Calculated properties

- ScCoGa (P-62m): DFT-r2SCAN calculated band gap Eg 0.00 eV
- AgV2(PO4)(P2O7) (C2/c): DFT-HSE06 calculated band gap Eg 2.89 eV
- Te2Se (P-3m1): DFT-HSE06 calculated band gap Eg 0.00 eV
- Cu1 F8 K2 Rb1 (P2/m): DFT-HSE06 calculated band gap Eg 2.25 eV
- F2 O3 Te2 (P-1): r²SCAN+rVV10 calculated band gap Eg 3.81 eV
- Na2 S6 Sc2 Te1 (C2/m): DFT-HSE06 calculated band gap Eg 2.79 eV
- Ag2 Ba1 F6 Ni1 (P21/c): DFT-HSE06 calculated band gap Eg 4.00 eV
- TaSe2 (P-6m2): DFT-HSE06 calculated band gap Eg 0.00 eV; vs lab value: TaSe2 (P63/mmc): band gap = 0 eV (a metal, no gap)
- Li6 O7 V2 (P-1): r²SCAN+U calculated band gap Eg 1.42 eV
- Cr1 Dy1 O6 Te1 (P-31c): DFT-HSE06 (remark: 4f levels left out) calculated band gap Eg 4.48 eV
- KNa2LiFe2Ti2Si8O24 (Cc): DFT-HSE06 calculated band gap Eg 2.53 eV
- Ga1 Mo3 Se3 (P63/m): DFT-HSE06 calculated band gap Eg 0.00 eV
- As3 C3 Ta4 V2 (C2/c): DFT-r2SCAN calculated band gap Eg 0.00 eV
- Pt(HF2)F4 (C2/m): DFT-HSE06 calculated band gap Eg 2.09 eV
- Ca4SiBi (C2/c): DFT-HSE06 calculated band gap Eg 0.00 eV
- Cl6 Mg1 Pd1 Rb1 (C2): DFT-HSE06 calculated band gap Eg 1.83 eV
- CaMgIn2Cl6 (R-3): DFT-HSE06 calculated band gap Eg 4.41 eV
- WFe2Pt3 (P4/mmm): DFT-r2SCAN calculated band gap Eg 0.00 eV
- Ag2 Gd1 O4 Tm1 (P-3m1): DFT-HSE06 (remark: 4f levels left out) calculated band gap Eg 3.74 eV
- C11H9AgCl4N2O2 (P21): r²SCAN+rVV10 calculated band gap Eg 2.52 eV
- Pa1 S6 Sr2 Tl3 (C2/m): DFT-HSE06 calculated band gap Eg 2.63 eV
- Cu2 Hf1 K2 Te4 (C2/m): DFT-HSE06 calculated band gap Eg 0.00 eV
- NiRhPtGa (I-4m2): DFT-r2SCAN calculated band gap Eg 0.00 eV
- AgGaSeS (I212121): DFT-HSE06 calculated band gap Eg 1.87 eV; vs lab value: AgGaSeS (alloy, I-42d): band gap = 2.33 eV (nanostructure, UV-vis absorption edge extrapolation)